Calculated properties

With PBE, we obtain for AlGaAsSb in R3m, no. 160 a lattice constant a of 4.223 Å and a lattice constant c of 20.76 Å. Calculations on 2H-NbLiS2 with PBE yield a lattice constant a of 3.370 Å and a lattice constant c of 12.94 Å. In experiments on it, a = 3.331, c = 12.9 Å (diffraction). With PBEsol, we obtain for vacancy-ordered double perovskite SnCs2Cl6 a lattice constant a of 10.35 Å, a density of 3.582 g/cm³, a mean distance to the nearest neighbour of 2.719 Å and a mean distance from Cl to its nearest neighbour of 2.451 Å. Experimentally, it has a = 10.37 Å (K2PtCl6 type (J1_1)). Calculations on PbSiGe2 in Pmn2_1, no. 31 with PBE yield a lattice constant a of 4.195 Å, a lattice constant b of 8.515 Å, a lattice constant c of 6.040 Å, a density of 5.857 g/cm³, a mean distance to the nearest neighbour of 2.507 Å and a shortest distance between two atoms of 2.427 Å. Calculations on AlGaN2 in Cm, no. 8 (biaxial ε∥ = -3.6% in (100) ({0001} in hexagonal indices)) with PBE yield a lattice constant a of 11.72 Å, a lattice constant b of 3.060 Å and a lattice constant c of 5.293 Å. With PBE, we obtain for fluorine replacing oxygen (F_O) (next to 1 Nb and 1 Ta) in NbTaO5 in P2_1/m, no. 11 (on 1 of 20 sublattice sites) a lattice constant a of 3.880 Å, a lattice constant b of 3.881 Å, a lattice constant c of 13.24 Å, a mean distance from the doped site to its 2 nearest neighbours of 2.103 Å and a change in volume per atom of 0.151 %. With PBEsol, we obtain for Cd6S3SeTe2 in P3m1, no. 156 a lattice constant a of 4.295 Å and a lattice constant c of 21.18 Å. With PBEsol, we obtain for a (10-10) thin film of SnPt (thickness t ≈ 7 Å) a lattice constant a of 4.124 Å, a lattice constant b of 5.441 Å, a mean distance to the nearest neighbour of 2.676 Å and a height between the outermost atoms of 5.529 Å.